First-principles data

When CdCl2-type nickel(II) chloride is calculated with optB88-vdW//rev-vdW-DF2 (remark: not checked against measurements; open d shells are described poorly without a U), the enthalpy of formation is -0.9 eV per atom. In the lab, NiCl2 (R-3m) shows a formation enthalpy of -304.8 kJ/mol, or -1.053 eV/atom (298 K, JANAF review of thermochemical data). When the homogeneous gas reaction in which ZrF4 and Al(CH3)3 swap ligands to yield Zr(CH3)F3 and Al(CH3)2F is calculated with ωB97X-D3(BJ), the d(Zr–C) of the new bond in the first product is 2.20 Å, the Mayer bond order of the new Zr-C bond in the first product is 1.02, the Hirshfeld atomic charge of zirconium in product 1 is 0.96 e, the length of the newly formed Al–F bond in the second product is 1.67 Å, the Mayer bond order (MBO) of the newly formed Al–F bond in the second product is 1.06 and the net charge on Al in the second product from Hirshfeld population analysis is 0.65 e. We ran r2SCAN+rVV10 on tetragonal P42/nmc Hf0.5Zr0.5O2 with Sc substituting 6.25% of the cation sites and charge-compensating vacancies on 1.56% of the O sites (εxx = εyy = +2% referred to the polar phase's (111) plane, this phase's own lowest-energy orientation, one SQS realization, Hf15Zr15Sc2O63) (remark: this method missed its lab check; the tetragonal cell is distorted, and is tetragonal only on average) and found that its average clamped static dielectric constant is 33.8, its zero-frequency out-of-plane permittivity, strain-clamped, with the fourfold axis roughly 55° from the film normal is 25.7, its lowest principal static dielectric constant at constant strain is 19.7, its intermediate principal value of the clamped static dielectric tensor is 31.9 and its maximum principal value of the clamped static dielectric tensor (constant strain) is 49.9. We ran rev-vdW-DF2 on H2(ads) on Si-terminated t-MoSi2(112) with preadsorbed Si (12.1 nm⁻²) (surface cell area 1.24 nm²) and found that its intra-adsorbate H–H bond length is 0.75 Å. We ran ωB97M-V//ωB97X-D3(BJ) on the gas-phase dissociation C6H5I⁻ → C6H4I⁻ (SMILES Ic1[c]cccc1) + H (parent molecule: iodobenzene) (remark: not checked against measurements) and found that its dissociation energy at 0 K is 3.40 eV. When an In atom (neighbours O at 2.11, 2.14, 2.14, 2.16 and 2.43 Å; H at 1.89 Å; nearest metal In at 3.23 Å; 1.89 Å from the defect) at interstitial H (charge -1; as H on metal; nearest metals In at 1.9 Å, In at 1.9 Å, In at 2.6 Å, In at 2.6 Å and In at 3.8 Å) in amorphous In2O3 is calculated with r2SCAN ΔSCF (remark: not checked against measurements; a learned potential made the glass; usually not the lowest form at this charge; without the cell's charged background, about 0.2 eV higher per unit of positive charge), the In 3d core-level binding energy shift relative to the In average in the defect-free film is -0.28 eV. When anatase-phase TiO2 ((001) film clamped to the lattice of SrVO3, space group I41/amd, the ideal anatase cell's axes a ≤ b, single domain at 0 K and fixed strain) is calculated with r2SCAN+rVV10 with PBEsol's Born charges and ε∞ (remark: this method missed its lab check), the secant permittivity along the film normal between ±1 MV/cm is 27.3, the out-of-plane ΔP at 1 MV/cm is 2.33 μC cm⁻² and the out-of-plane energy storage density at 1 MV/cm is 1.17 J/cm³. When the product complex of the gas-phase protolysis Ru(EtCp)2 + HI → Ru(EtCp)I + EtCpH (singlet; EtCpH: 1-ethylcyclopentadiene) is calculated with PW6B95-D3(BJ)//ωB97X-D3(BJ) (remark: not checked against measurements), the enthalpy at 298 K with respect to the infinitely separated reactants is 4.2 kJ mol⁻¹. We ran rev-vdW-DF2 on an ordered monolayer of the amine C6H7N (R-NH2 → RNH2*, R = phenyl) on bare (111)-oriented Cu2O surface (packing density 3.23 molecules/nm², 1 per supercell) (remark: this kind of calculation missed its lab check; such changes were mostly too negative; a non-stoichiometric surface may be more stable; includes a rearrangement of the surface) and found that its vacuum level shift ΔE_vac on coating, excluding band bending is -1.89 eV. We ran r2SCAN with semicore states on a Ga atom (bonded to 4 O at 1.80 to 1.90 Å) (the higher in coupling of 2 such) in a-InGaZnO4 obtained at a quenching rate of 3 K ps⁻¹ (defect-free, melt-quenched sample 1) (remark: such values missed their lab check; a learned potential made the glass) and found that its C_Q (e²qQ/h) of ⁷¹Ga is 20.9 MHz. We ran optB88-vdW//r2SCAN+rVV10 on the reaction SiMe3(NHSiMe3) → Si2C5H16N* + CH3* (SiMe3(NHSiMe3) = hexamethyldisilazane) on clean (0001) surface of ruthenium (1.01 nm² supercell) (remark: not checked against measurements) and found that its reaction energy before product desorption, relative to the separated reactants, with the surface annealed is -2.07 eV. We ran ωB97X-D3(BJ) on the gas-phase reaction Si(CH3)3(OCH3) + SiH(NH2)3 → SiH(CH3)3 + Si(NH2)3(OCH3) (second reactant: a molecular model of a hydride on nitride; surface modeled: silicon nitride) and found that its entropy change from separated reactants to the transition state on the singlet potential energy surface at 298 K and 1 bar is -200.6 J/(mol K) and its zero-point energy correction to the activation enthalpy from separated reactants (singlet pathway) is 9.7 kJ mol⁻¹. When interstitial O2 in a-InGaZnO with In:Ga:Zn = 1:1:2 (site next to a void, relaxing at q = 0 to triplet O2 with no O–metal bonds) is calculated with HSE06 (remark: a learned potential made the glass; not checked against measurements, and a related check on crystals missed; one site in one model), the trap depth Ec − Et (0/-2) is 0.58 eV, the trap depth Ec − Et (0/-1) is 0.98 eV and the trap depth Ec − Et (-1/-2) is 0.18 eV. We ran PBEsol ΔSCF on r2SCAN+rVV10 geometries on a surface Si atom (bonded to 4 Ni and Si, and to Ga of the adsorbate; 0.2 Å above the adsorbate-free surface's top heavy atom; one of 2 alike) beside reacted GaCl3 (split into Cl2Ga (on Ni and Si) and Cl (on Si)) on clean NiSi(010) (Pnma setting, b the shortest axis) (areal coverage of 0.89 per square nanometer) (remark: its lab check passed, but had no case like this; the thin slab distorts; the surface is metastable, as it has a lower form; other products may be lower) and found that its Si 2p3/2 BE (vs. EF, one-point calibration to experiment) is 99.16 eV and its Si 2p3/2 chemical shift referenced to the substrate's own Si 2p3/2 line is -0.60 eV. We ran r2SCAN+rVV10 on one Cu atom on free-standing pristine monolayer GaS (where it lands) and found that its net Bader charge of Cu is 0.36 e, its Hirshfeld magnetic moment of Cu is 0.28 Bohr magnetons, its total magnetic moment is 1 Bohr magnetons and its nearest-neighbor Cu–S distance is 2.37 Å. We ran transition-state theory on HSE06-D3(BJ)//r2SCAN+rVV10 on the reaction Si-H* + HfCl4 → Si-Cl* + HfHCl3 on 4H-SiC(0001) surface with each outermost Si atom capped by a single H (0.98 nm² periodic slab, gas held at 10 Pa) (remark: r2SCAN+rVV10 missed its lab check on sticking probabilities; on the hexagonally stacked one of this polytype's two terraces; other bonds change too) and found that its common logarithm of the rate coefficient for the reverse process (per second) at 250 °C is 7.5. When an In atom (bonded to 5 O at 2.11 to 2.21 Å) in amorphous InGaZnO_x (In/Ga/Zn molar ratio 2/1/3) (defect-free, melt-quenched sample 2) is calculated with r2SCAN with semicore states (remark: such values missed their lab check, which had only other elements; a learned potential made the glass), the nuclear quadrupole interaction constant C_Q(¹¹⁵In) is -126 MHz. We ran BEEF-vdW on rev-vdW-DF2 geometries on an ordered monolayer of the thiol C18H38S (R-SH → RS* + ½ H2, R = octadecyl) on bare Cu(111) (3.64 molecules per nm², 1 per cell) (remark: this kind of calculation missed its lab check; without the metal adatoms that real thiolates bind; such changes were mostly too negative) and found that its overlayer-induced change in work function ΔW is -0.87 eV. We ran ωB97M-V//ωB97X-D3(BJ) on gaseous Rh(PF3) (name: (trifluorophosphine)rhodium) and found that its Rh 4d AO contribution to the ionized MO (vertical ionization) is 62 %, its Rh 5s AO contribution to the ionized MO (vertical ionization) is 22 %, its P 3s AO contribution to the ionized MO (vertical ionization) is 6 %, its P 3p AO contribution to the ionized MO (vertical ionization) is 5 % and its √⟨r²⟩ of the orbital emptied upon vertical ionization is 1.5 Å. We ran DD-r2SCAN on substitutional beryllium on the silicon site in low quartz (silicon dioxide) (most stable geometry for each charge state) (remark: not checked against measurements) and found that its minimum principal component of the elastic dipole tensor, charge state -2, Fermi level at the valence band maximum (positive for expansion) is -2.7 eV, its P2 (principal elastic dipole components ordered P1 ≤ P2 ≤ P3, positive = expansive), q = -2, EF = E_VBM is -0.2 eV and its largest principal value of the elastic dipole tensor in charge state -2 with the Fermi level at the VBM (positive for lattice expansion) is 0.5 eV. We ran HSE06-D3(BJ)//r2SCAN+rVV10 on the reaction [C5H5N]H* + Hf(NMe2)4 → [C5H5N]Hf(NMe2)3* + HNMe2 (Hf(NMe2)4 = tetrakis(dimethylamido)hafnium) at a full inhibitor layer of pyridine (bound by pyridine + H* → C5H6N*; 1.4 per nm²) on a-TiO2 (4.1 OH/nm²) (1.46 nm² supercell) (remark: not checked against measurements; one patch of a glass that a learned potential made; the reference layer relaxed to a lower form) and found that its energy of the adsorbed products relative to the separated reactants is -1.82 eV and its ΔE_rxn (separated reactants → separated products) is -1.45 eV. When P on the Si site at the (113) twin boundary in C54 TiSi2 (solute coverage of one atom per 0.72 nm², a < b < c setting) is calculated with r2SCAN (remark: not checked against measurements), the E_seg at the most stable segregation site, relative to a substitutional site in bulk TiSi2 (negative if bound) is -0.20 eV. When the reaction SiHBr3* → SiBr3* + H* on Si-terminated Mo3Si(110) is calculated with optB88-vdW//rev-vdW-DF2 (remark: the same calculation in rev-vdW-DF2 missed its lab check; the barrier may be too low, as DFT didn't follow the whole path; it probably has a faster way to split), the Ea from the adsorbed reactant is 0.36 eV and the saddle-point energy with respect to the gaseous reactant is -0.29 eV. We ran r2SCAN on Si solute in hexagonal tantalum mononitride (space group No. 187) (element-rich limits at μi = μi(pure element) or where a vacancy formation energy reaches zero, other compounds neglected) (remark: not checked against measurements) and found that its activation energy for interstitial diffusion at equilibrium under Ta-rich conditions, referenced to the most stable site is 8.28 eV and its activation energy for interstitial diffusion at equilibrium under N-rich conditions, referenced to the most stable site is 10.17 eV. When the Σ25 (430)[001] symmetric tilt grain boundary in fluorite CoSi2 is calculated with r2SCAN (remark: not checked against measurements; a lower structure may exist; may depend on the cell's size), the GB energy is 0.959 J/m2 and the excess volume per unit area is -0.07 Å. We ran HISS on V_O with NH added, near the amorphous Al2O3/amorphous InGaZnO4 interface (depth in a-InGaZnO4 = 1.5 Å, relative to interface 1) (remark: one site in one model; a metastable level in HSE06; the passivant doesn't stay bonded at the defect; includes a wider rearrangement of the stack; the same calculation in HSE06 missed its lab check) and found that its +4/+3 trap level above the valence band edge of amorphous InGaZnO4 is 1.83 eV. When gaseous MoF5(OH) (name: pentafluoro(hydroxo)molybdenum) is calculated with ωB97M-V//ωB97X-D3(BJ), the O 2p AO contribution to the ionized MO (vertical ionization) is 73 %, the F 2p AO contribution to the ionized MO (vertical ionization) is 23 % and the √⟨r²⟩ of the orbital emptied upon vertical ionization is 1.4 Å. When lithium diffusion via vacancies in cubic zirconium mononitride (space group No. 225) (substituting for Zr, as a complex with a vacant Zr site) is calculated with optB86b-vdW on r2SCAN geometries (remark: not checked against measurements), the solute–vacancy binding enthalpy at 0 K (positive when the pair is bound) is 0.00 eV. When an O atom (bonded to 3 In and 1 Ga; 3.29 Å from the defect) at interstitial H (charge -1; as a hydroxyl; nearest metals In at 2.6 Å, In at 2.7 Å, In at 2.8 Å, In at 2.9 Å and In at 3.1 Å) in a-In-Ga-O (cation ratio In:Ga = 3:1) is calculated with r2SCAN (remark: such values missed their lab check; a learned potential made the glass; it may ionize in a larger cell; metals trap two of the electrons, and in HSE06 such forms are almost never as stable as charge +1), the ¹⁷O quadrupole coupling C_Q (eQV_zz/h) is 1.76 MHz and the quadrupole asymmetry parameter η is 0.47. When a Ga atom (with a share of the trapped electrons; neighbours O at 1.87, 1.91 and 1.93 Å; nearest metal In at 2.68 Å; 1.56 Å from the defect) at an O vacancy holding one H (charge -1; as H on metal; the missing O was bonded to 3 In and 1 Ga; nearest metals Ga at 1.6 Å, In at 1.7 Å, In at 2.3 Å, In at 2.5 Å and Ga at 3.7 Å) in amorphous InGaZnO_x (In/Ga/Zn molar ratio 3/2/1) is calculated with r2SCAN ΔSCF (remark: not checked against measurements; a learned potential made the glass; it may ionize in a larger cell; metals trap two of the electrons, and in HSE06 such forms are almost never as stable as charge +1; without the cell's charged background, about 0.2 eV higher per unit of positive charge), the Ga 2p core-level binding energy shift relative to the Ga average in the defect-free film is -0.91 eV. We ran RPBE-D3//r2SCAN+rVV10 on Al(NMe2)3 adsorbed on a free monolayer of MoS2 (not dissociated, surface concentration 0.72E14 cm-2) (remark: not checked against measurements; counts from the monomer, though the vapour can be largely dimers) and found that its adsorbate binding energy Eb (more negative = stronger binding) is -0.86 eV. We ran CCSD(T)//PBE0-D3(BJ) on the gas-phase reaction SiMe3(OEt) → SiMe3(OH) + C2H4 (remark: not checked against measurements) and found that its ΔH‡ (298 K), one step is 270.3 kJ mol⁻¹.